Simulation summary

Crystal & Symmetry & Case & experimental value & Theory & Remark & Result \\
\hline
Sc$_2$FeAl$_4$Ge$_2$ (scandium iron aluminum germanide) & #139 & (100) face, 8.0 Å film & - & PET-OMat-S (machine-learned potential) & - & surface energy per unit area 1.36 J m-2 \\
YCuSnS₃ & Ama2, no. 40 & - & - & DFT-HSE06 & - & strong-absorption edge at α = 10 × 10⁴ cm⁻¹ 3.115 eV; spectral reflectance at 589 nm 25.87 %; real part of the complex refractive index at 589 nm 3.070; k (589 nm) 0.000; real part of the complex refractive index at 193 nm 2.159; k (193 nm) 1.926 \\
Sn$_2$Te$_3$ (tin telluride) & #62 & - & - & r²SCAN+rVV10 & - & formation energy per atom -0.18 eV/atom \\
dittmarite-type KH$_2$MnPO$_5$ & - & (100) face, 11.3 Å film & - & DFT-HSE06 & not the ground state & calculated bandgap energy 4.38 eV \\
Ti$_3$MoCo$_2$Si$_3$ (titanium molybdenum cobalt silicide) & #38 & (010) face, 16.1 Å film & - & DFT-r2SCAN & - & workfunction 4.09 eV \\
rock-salt tantalum carbide & #225 & Al$_{\mathrm{Ta}}$, 1 in 16 & - & DFT-r2SCAN & - & lattice constant a 4.451 Å; average distance from the dopant site to its 6 nearest neighbors 2.177 Å; volume change per atom -0.762 % \\
magnetite (Fe3O4) & Fd-3m & Zr substituting for Fe (4-fold site), 1 in 12 & - & DFT-HSE06 & - & average DOS within approximately ±0.4 eV of the Fermi level 0.077 states/eV per atom; spin polarization near the Fermi level -100 %; M$_{tot}$ per cell 50 Bohr magnetons; highest spin magnetic moment among all atomic sites 4.025 Bohr magnetons \\
TlInF$_3$ (thallium indium fluoride) & #12 & - & - & HISS & - & calculated direct band gap 4.180 eV; directional harmonic mean hole mass ⟨1/m$_h$*⟩⁻¹ 1.695 m_0 \\
Ti-Ta-Nb compound Ti$_2$TaNb$_8$ & #12 & (110) face, 8.6 Å film & - & BEEF-vdW & - & workfunction 3.96 eV \\
V$_2$ZrCrN$_4$ (vanadium zirconium chromium nitride) & #47 & - & - & DFT-r2SCAN & - & density ρ 6.271 g cm⁻³; mean nearest-neighbour (NN) spacing 2.107 Å; lattice constant a 3.045 Å; cell parameter along the b axis 4.383 Å; unit-cell edge length c 5.975 Å; avg. distance from V to its 6 NNs 2.153 Å \\
Na$_5$InO$_4$ (sodium indium oxide) & #59 & - & - & MVS & - & calculated direct band gap 2.749 eV \\
Ti-Rh compound Ti$_2$Rh$_3$ & #139 & (001) face, 14.9 Å film & - & DFT-r2SCAN & - & average DOS within approximately ±0.2 eV of the Fermi level 0.632 states/eV per atom \\
ordered PbSe$_{0.25}$S$_{0.75}$ & #65 & - & - & DFT-r2SCAN & - & shear modulus (VRH average) 31.44 GPa; aggregate Young's modulus Y (VRH) 79.50 GPa; ν$_{VRH}$ 0.264; longitudinal sound speed in the polycrystalline material 3.590 km/s; polycrystalline transverse sound velocity 2.032 km/s; θ$_D$^el 223.2 K \\
post-perovskite NaCoF$_3$ & - & (110) face, 8.5 Å film & - & DFT-HSE06 & - & highest spin magnetic moment among all atomic sites 2.729 Bohr magnetons \\
Ru$_7$IrSi$_8$ (ruthenium iridium silicide) & #69 & - & - & mBEEF & doubtful & average DOS within approximately ±0.4 eV of the Fermi level 0.289 states/eV per atom \\
GaSF & - & neutral Ga vacancy in a sheet, 48-atom cell & - & r²SCAN+D3(BJ) & doubtful & electron affinity 6.13 eV \\
ordered In$_{0.5}$Ga$_{1.5}$NSb & #8 & (010) face, 9.5 Å film & - & DFT-r2SCAN & - & IP 4.84 eV \\
4Hb-tantalum disulfide & #194 & sheet, 3 layers & TaS2 (P-3m1): work function 5.2 eV & rVV10 & - & workfunction 5.22 eV \\
LaAu3As2 & P-1 & Ba substituting for La, 1 in 4 & - & BEEF-vdW & doubtful: it includes the strain energy of another functional's geometry & ΔE$_{sub}$ 0.56 eV \\
Zn$_2$SnAs$_3$ (zinc tin arsenide) & #9 & (010) face, 6.1 Å film & - & HISS & - & average DOS within approximately ±0.2 eV of the Fermi level 0.665 states/eV per atom \\
Cr$_4$GeC$_2$As & #187 & (11$\bar{2}$0) face, 7.3 Å film & - & DFT-PBEsol & - & spin polarization near the Fermi level -3.71 %; highest spin magnetic moment among all atomic sites 1.504 Bohr magnetons \\
Fe5Si & P-3m1 & (10-10) surface, 6.8 Å film & - & DFT-PBEsol & - & surface energy per unit area 3.02 J m-2 \\
Mn$_3$Co$_8$Si$_5$ (manganese cobalt silicide) & #221 & Co$_{\mathrm{Si}}^{0}$ (site 1 of 3), 32-atom cell, from the pure elements & - & PET-OMat-S (machine-learned potential) & - & defect formation enthalpy ΔH$_f$ 0.96 eV \\
Co2CuAl3 & P4/mmm & (110) surface, 6.0 Å film & - & SOGGA & - & calculated bandgap energy 0.00 eV \\